Simulation summary

[linear response in r2SCAN] Sr2ZnAl3 (Cm): electron-phonon coupling constant = 0.32
[Boltzmann equation in r2SCAN+U] orthorhombic BaFe2O4 (Cmc21): proportion of κ_lat due to intermode phonon tunnelling at 300 K (Boltzmann transport, r²SCAN+U) = 14.96 %, average frequency-normalised phonon broadening at 300 K from r2SCAN+U Boltzmann transport calculations = 2.60 %
[Boltzmann equation in the hybrid HSE06] Sr9Sn3N2 (P-3m1) (remark: without scattering by electrons or spins, k-mesh untested; metallic, and in good metals electrons carry most of the heat; the lattice part leaves out scattering by electrons, so may be too high): max-to-min anisotropy ratio of the phonon thermal conductivity at 300 K from HSE06 BTE calculations = 1.17, smallest eigenvalue of the HSE06 κl tensor at 300 K = 1.08 W m-1 K-1, mean phonon thermal conductivity at 300 K from Boltzmann transport with the HSE06 hybrid functional = 1.20 W m-1 K-1
[DFT (r2SCAN)] tetragonal LiAg2In4 (P4/mmm): G-modulus = 19 GPa, E-modulus = 52 GPa
[r2SCAN+rVV10] tetragonal AgHg2InSe4 (I-42m): E_form = -0.4 eV/atom
[DFT (r2SCAN)] orthorhombic SrRhCd2 (Cmcm), (130) surface: work function φ = 3.3 eV
[r2SCAN+U] monoclinic Ca2TaMoO6 (P21/m), (010) surface: surface energy γ = 1.4 J m⁻²
[DFT (r2SCAN)] tetragonal Nd3Te4 (I4/mmm) (remark: 4f moments left out): magnetic moment = 0.0 μ_B/atom
[DFT (r2SCAN)] trigonal SrMg2As2 (P-3m1): r2SCAN-BTE κl ∥ a at 300 K = 8.30 W m-1 K-1, b-axis lattice thermal conductivity at 300 K from the Boltzmann transport equation with r2SCAN = 8.30 W m-1 K-1, c-axis lattice thermal conductivity at 300 K from the Boltzmann transport equation with r2SCAN = 7.65 W m-1 K-1, mean free path above which phonons carry half of the heat at 300 K (Boltzmann transport, r²SCAN) = 37.5 nm, κL (avg., isotopically pure, 300 K, r2SCAN-BTE) = 8.18 W m-1 K-1, r2SCAN four-phonon scattering fraction for heat-carrying modes at 300 K = 8.1 %
[DFT (r2SCAN)] triclinic Na3InO3 (P-1): r2SCAN-BTE κl ∥ a at 300 K = 2.19 W m-1 K-1, b-axis lattice thermal conductivity at 300 K from the Boltzmann transport equation with r2SCAN = 3.15 W m-1 K-1, c-axis lattice thermal conductivity at 300 K from the Boltzmann transport equation with r2SCAN = 2.30 W m-1 K-1, mean free path above which phonons carry half of the heat at 300 K (Boltzmann transport, r²SCAN) = 24.8 nm, κL (avg., isotopically pure, 300 K, r2SCAN-BTE) = 2.60 W m-1 K-1, τ_4ph⁻¹/τ_tot⁻¹ for heat-carrying modes (r2SCAN-BTE, T = 300 K) = 13.1 %
[r2SCAN, from the optical spectrum] cubic Sc3InO (Pm-3m): Drude plasma frequency = 3.44 eV
[DFT (r2SCAN)] EuGe2-type BaSi2, (10-11) surface: surface energy γ = 0.5 J m⁻²
[Boltzmann equation in PET-MAD, on a structure that the potential relaxed and DFT didn't] cubic ZnTe (F-43m), temperature: 300: mean LTC at 300 K (phonon Boltzmann equation, machine-learned force field) = 27.99 W m-1 K-1, MLIP-BTE lattice thermal conductivity κL in the best-conducting direction at 300 K = 27.99 W m-1 K-1, κL along the lowest-κ direction at 300 K (MLIP, BTE) = 27.99 W m-1 K-1, lattice thermal conductivity anisotropy ratio κ_max/κ_min at 300 K (BTE, machine-learned potential) = 1.00, average isotopically pure lattice thermal conductivity at 300 K (BTE, machine-learning potential) = 29.33 W m-1 K-1, average phonon linewidth-to-frequency ratio at 300 K from the Boltzmann transport equation with a machine-learned interatomic potential = 0.95 % [experimental value: thermal conductivity = 0.18 W/(cm K) (300 K, lattice part)]
[TASK] monoclinic Li3BaP2 (C2/m): calculated electronic band gap = 1.2 eV
[hybrid DFT (HSE06)] orthorhombic Sr2Ta2O7 (Cmcm): high-frequency relative permittivity = 3.88, minimum optical phonon frequency at q = 0 = 26 cm^-1, frequency of the highest optical mode at the Γ point (LO–TO splitting included) = 891 cm^-1
[hybrid DFT (HSE06)] CaGeO3 wollastonite: mean atomic volume = 15 Å³ per atom [experimental value: volume = 14.31 Å³/atom (diffraction)]
[r2SCAN with the gap of HSE06, with independent particles] tetragonal K2AlHF4 (P4/mmm): 193 nm k value of the film = 0.00, optical constant n of the film at a wavelength of 193 nm = 1.49
[r2SCAN+rVV10] monoclinic Lu3Se2S2 (C2/m): G-modulus = 43 GPa, E-modulus = 105 GPa
[DFT (r2SCAN)] Mn2AlB4 (Immm): maximum magnetic moment on an individual atom = 2.37 μB, net magnetization = 0.00 T, spin polarization ratio at the Fermi energy (absolute value) = 0.00 %, energy of the lowest non-ferromagnetic order relative to the ferromagnetic state = -34 meV per magnetic atom
[r2SCAN's bands fitted to HSE06's (with spin-orbit coupling)] rhombohedral Pb2SeS (R-3m), temperature: 900, bands: hse06, doping: 19: bandgap of the input band structure (HSE06 with spin-orbit coupling, negative if the bands overlap) = 0.24 eV
[DFT (r2SCAN)] In3Ga5O12 (Ia-3d): ρ_calc = 6.62 g/cm^3, formation energy ΔEcp relative to the most competing phases = 44 meV atom⁻¹, energy of cohesion = 4.73 eV/atom
[r2SCANh] orthorhombic DyO(NO3) (Aem2) (remark: 4f levels left out): calculated electronic band gap = 4.4 eV
[DFT (r2SCAN)] orthorhombic La2CdGe3 (Pnma): magnetic moment = 0.0 μ_B/atom
[DFT (r2SCAN)] FeZrF6 (R-3), (01-12) surface: ionization potential = 4.9 eV